Simulation summary

When face-centered cubic ruthenium is calculated with PET-OMat-S (machine-learned potential), the bulk modulus is 293 GPa. In experiments on Ru (hcp, P63/mmc), the bulk modulus is 320.8 GPa.

We ran MACE-MPA-0 (machine-learned potential) on tetragonal KLaZr2O6 in No. 123 and found that its bulk modulus is 164 GPa.

We ran GFN1-xTB (tight binding) on zinc-blende AlAs in F-43m and found that its bulk modulus is 67 GPa. Experimentally, it has a bulk modulus of 77 GPa (zincblende).

We ran MACE-MPA-0 (machine-learned potential) on monoclinic ordered Ta0.5Nb0.5N in No. 5 and found that its bulk modulus is 408 GPa.

When trigonal Cd5MgS2Se4 in No. 156 is calculated with PET-OMat-S (machine-learned potential), the bulk modulus is 47 GPa.

We ran PET-OMat-S (machine-learned potential) on orthorhombic CoPtNiAl in No. 47 and found that its bulk modulus is 180 GPa.

We ran SevenNet-l3i5 (machine-learned potential) on cubic CoSn in No. 221 and found that its bulk modulus is 155 GPa.

We ran DFT-PBEsol on monoclinic zirconium germanate (ZrGeO4) in No. 12 and found that its bulk modulus is 141 GPa. As measured, ZrGeO4 (I41/a) has a bulk modulus of 238 GPa (high-pressure angle-dispersive powder X-ray diffraction).

When orthorhombic GaAlPSb in No. 25 is calculated with DFT (LDA), the bulk modulus is 68 GPa.

We ran PET-OMat-S (machine-learned potential) on trigonal In2GaAlAs4 in No. 156 and found that its bulk modulus is 54 GPa.

When Cd4HgSe5 in I-4m2 is calculated with PET-MAD-S 1.6 (machine-learned potential), the bulk modulus is 48 GPa.

When cubic manganese (Mn) in No. 229 is calculated with MACE-MPA-0 (machine-learned potential) (remark: not the ground state), the bulk modulus is 115 GPa. Experimentally, Mn (α, I-43m) has a bulk modulus of 120 GPa.